[r²SCAN] CdPb2TeO6 (C2/c, #15): magnetic moment = 0.00 Bohr magnetons per atom
[r2SCAN+U] Fe2La3NaO9 (P3c1, #158) (remark: the magnetic order is undecided): magnetic moment = 0.00 Bohr magnetons per atom
[r²SCAN] AlLi2RbF6 (Immm, #71): magnetic moment = 0.00 Bohr magnetons per atom
[r2SCAN+U+rVV10] ScTi8Cl18 (P1): magnetic moment = 0.04 Bohr magnetons per atom
[r²SCAN] Fr2Ta4O11 (P-3m1): magnetic moment = 0.00 Bohr magnetons per atom
[r²SCAN] MgNiH4 (Cmcm): magnetic moment = 0.00 Bohr magnetons per atom
[r2SCAN+U] Li3Cr2O5 (P-1): magnetic moment = 0.00 Bohr magnetons per atom
[r2SCAN+rVV10] BiLuNa2S4 (P2/m, #10): magnetic moment = 0.00 Bohr magnetons per atom
[GGA-PBE] NiMnP (Pnma, #62): magnetic moment = 0.73 Bohr magnetons per atom
[r²SCAN] AuMnTe2 (I-42d, #122): magnetic moment = 1.00 Bohr magnetons per atom
[GGA-PBE] Mg7Dy (Im-3m, #229) (remark: 4f moments left out): magnetic moment = 0.00 Bohr magnetons per atom
[r²SCAN] Ni2LuSi2 (I4/mmm, #139): magnetic moment = 0.00 Bohr magnetons per atom
[r2SCAN+U] BaCo2(PO4)2 (R-3) (remark: the magnetic order is undecided): magnetic moment = 0.46 Bohr magnetons per atom
[r2SCAN+rVV10] HfPbSe3 (P21/m, #11): magnetic moment = 0.00 Bohr magnetons per atom
[GGA-PBE] AlB2-type HoB2 (remark: 4f moments left out): magnetic moment = 0.00 Bohr magnetons per atom; vs expt.: net moment 3 μB/atom (in a field of 5 T, at 2 K, by magnetisation, on a single crystal)
[r2SCAN+rVV10] Ca2Sc2CAs2 (I4/mmm): magnetic moment = 0.00 Bohr magnetons per atom
[r2SCAN+rVV10] Yb2O3 (Pmma, #51): magnetic moment = 0.00 Bohr magnetons per atom
[r2SCAN+rVV10] VTiO4 (Imm2, #44): magnetic moment = 0.17 Bohr magnetons per atom
[r²SCAN] Bi6Au2U (R-3m, #166): magnetic moment = 0.00 Bohr magnetons per atom
[GGA-PBE] K2B3H11 (Cm): magnetic moment = 0.00 Bohr magnetons per atom
[GGA-PBE] Bi4Pd3Th3 (I-43d, #220): magnetic moment = 0.00 Bohr magnetons per atom
[r²SCAN] Cs2TeOF4 (Cmcm, #63): magnetic moment = 0.00 Bohr magnetons per atom
[r2SCAN+rVV10] CsI4 (P21/c): magnetic moment = 0.00 Bohr magnetons per atom
[r²SCAN] niccolite (NiAs): magnetic moment = 0.00 Bohr magnetons per atom